First-principles data

[DFT-HSE06] magnesium gallium arsenide Mg₃GaAs₃ [Pnma]: calculated minimum direct band gap = 0.88 eV, calculated energy gap including spin-orbit interaction = 0.86 eV
[DFT-HSE06] NiIrTeO₆ [P3̄1c]: calculated minimum direct band gap = 0.74 eV
[DFT-HSE06] La₂Se₂S [Ibam]: calculated minimum direct band gap = 0.99 eV, calculated energy gap including spin-orbit interaction = 0.95 eV
[GW (G₀W₀@r2SCAN)] KTbGeS₄ [P2₁] (remark: 4f levels left out): calculated minimum direct band gap = 4.30 eV, quasiparticle renormalization factor Z at the VBM = 0.78, spectral weight of the quasiparticle peak at the CBM = 0.80
[r2SCAN+rVV10] HAs2PO6 [P21/c]: calculated minimum direct band gap = 4.80 eV
[DFT-HSE06] Na3Sc3USe8 [R-3m]: calculated minimum direct band gap = 2.12 eV
[DFT-HSE06] C₅H₄N₄S [Ibam]: calculated minimum direct band gap = 3.12 eV, calculated energy gap including spin-orbit interaction = 3.10 eV
[DFT-HSE06] sodium cadmium oxide Na₂Cd₃O₄ [C2/m]: calculated minimum direct band gap = 1.26 eV, calculated energy gap including spin-orbit interaction = 1.18 eV
[DFT-HSE06] indium vanadium fluoride In₃VF₆ [Pnnm]: calculated minimum direct band gap = 2.12 eV
[DFT-HSE06] Ta2VO6 [C2/m]: calculated minimum direct band gap = 2.57 eV, calculated energy gap including spin-orbit interaction = 2.54 eV
[DFT-HSE06] copper plutonium bromide Cu₂PuBr₆ [P2₁/c]: calculated minimum direct band gap = 1.31 eV
[DFT-HSE06] ErYCBr₂ [P3m1] (remark: 4f levels left out): calculated minimum direct band gap = 1.65 eV
[DFT-HSE06] Zr2SeS3 [C2/m]: calculated minimum direct band gap = 1.49 eV, calculated energy gap including spin-orbit interaction = 1.27 eV
[DFT-HSE06] Rb5KBi2 [P-6m2]: calculated minimum direct band gap = 0.45 eV, calculated energy gap including spin-orbit interaction = 0.00 eV
[DFT-HSE06] Mn₃Sb(PO₄)₆ [R3]: calculated minimum direct band gap = 0.19 eV
[DFT-HSE06] Pb₃Ga₃SbSi₂O₁₄ [P321]: calculated minimum direct band gap = 4.47 eV, calculated energy gap including spin-orbit interaction = 3.93 eV, calculated minimum direct band gap with spin-orbit coupling = 4.19 eV
[DFT-HSE06] Rb2KCdBr5 [I4/mcm]: calculated minimum direct band gap = 4.16 eV, calculated energy gap including spin-orbit interaction = 4.00 eV
[DFT-HSE06] sodium metagallate [Pna2₁]: calculated minimum direct band gap = 4.66 eV, calculated energy gap including spin-orbit interaction = 4.66 eV
[DFT-HSE06] La₂N₂Se [C2/c]: calculated minimum direct band gap = 1.39 eV, calculated energy gap including spin-orbit interaction = 1.28 eV
[DFT-HSE06] cerium yttrium bromide CeYBr₅ [P2₁/m]: calculated minimum direct band gap = 1.10 eV
[DFT-HSE06] antiperovskite K₃OI: calculated minimum direct band gap = 2.37 eV, calculated energy gap including spin-orbit interaction = 2.36 eV, calculated minimum direct band gap with spin-orbit coupling = 2.36 eV
[DFT-HSE06] C₁₅H₁₁Cl₂NO₄ [P1̄]: calculated minimum direct band gap = 2.85 eV, calculated energy gap including spin-orbit interaction = 2.82 eV
[DFT-HSE06] HfO2 [C2/m]: calculated minimum direct band gap = 6.90 eV, calculated energy gap including spin-orbit interaction = 6.58 eV, calculated minimum direct band gap with spin-orbit coupling = 6.89 eV; vs lab value: HfO2 (monoclinic, P21/c): smallest direct gap = 5.61 eV (powder, 300 K, diffuse reflectance); HfO2 (phase not stated): band gap = 5.8 eV (approximate)
[DFT-HSE06] calcium neptunium oxide Ca₂NpO₄ [Pbam]: calculated minimum direct band gap = 3.62 eV